With GGA-PBEsol, we obtain for the Fe-Co-Ni compound Fe3Co2Ni in No. 123 ((001)-plane biaxial strain: -2.4%) a volume of 11.1 Å³ per atom.

With GGA-PBE, we obtain for BaAl2HfO6 in Imm2 a volume of 11.3 Å³ per atom.

Calculations on Ga4As3Bi in No. 25 ((001)-plane biaxial strain: -1.5%) with SevenNet-0 (machine-learned potential) yield a volume of 25.4 Å³ per atom.

Calculations on IrPdGeSi in Pmn21 with PET-OMat-S (machine-learned potential) yield a volume of 15.5 Å³ per atom.

With BLYP, we obtain for AlB2-type MgB2 in No. 191 a volume of 9.7 Å³ per atom. When it is measured, the volume is 9.68 Å³/atom (diffraction).

Calculations on theta-CuGa2 in No. 123 with GGA-PBEsol yield a volume of 16.1 Å³ per atom. As measured, it has a volume of 15.59 Å³/atom (diffraction).

Calculations on BaCa4Si3 (barium calcium silicide) in No. 123 with SevenNet-l3i5 (machine-learned potential) yield a volume of 30.1 Å³ per atom.

Calculations on Zn3Hg3S5Te in No. 156 with Stillinger-Weber (force field) yield a volume of 23.8 Å³ per atom.